Calculated properties

Within G0W0 with spin-orbit coupling, Ba5Sb2O2 [Ima2] is found to have a theoretical VBM–CBM gap of 1.9 eV. ZnMgO2 [Pmc21] was studied in HSE06, where its theoretical VBM–CBM gap equals 3.8 eV. Experiment gives Mg0.5Zn0.5O (alloy) a band gap of 4.5 eV (film). CdMg2O3 [I4/mmm] was studied in HSE06, where its theoretical VBM–CBM gap equals 2.8 eV. Within evGW0, magnesium zirconate [R3c] is found to have a theoretical VBM–CBM gap of 7.5 eV. Within HSE06, Zn4MgSe5 [P3m1] is found to have a theoretical VBM–CBM gap of 2.5 eV. ZnYAsO [P4/nmm] was studied in HSE06, where its theoretical VBM–CBM gap equals 1.8 eV. Experiment gives it a band gap of 1.9 eV (optical). Within HSE06, Al2SnCl8 [C2/c] is found to have a theoretical VBM–CBM gap of 5.0 eV. Within DD-r2SCANH with spin-orbit coupling, AlInNa2Te4 [I-4] is found to have a theoretical VBM–CBM gap of 2.9 eV.